Simulation summary

cobalt metal (Fm-3m, no. 225) was studied in DFT-r2SCAN, where its mean atomic volume equals 10.9 Å³/atom. In the lab, it shows a volume of 11.17 Å³/atom (diffraction). A sheet of W3Se5S (+2% biaxial strain in its plane) was studied in DFT-PBE (remark: doubtful), where its ionisation energy equals 5.20 eV. TiSiC2 (Cm, no. 8) (at a pressure of 4 GPa) was studied in HSEsol, where its computed band gap E_g equals 1.64 eV. Within DFT-PBEsol, LiCuZr4Sb6 (I-42m, no. 121) is found to have a DOS within ~0.4 eV of E_F of 0.558 states/eV per atom.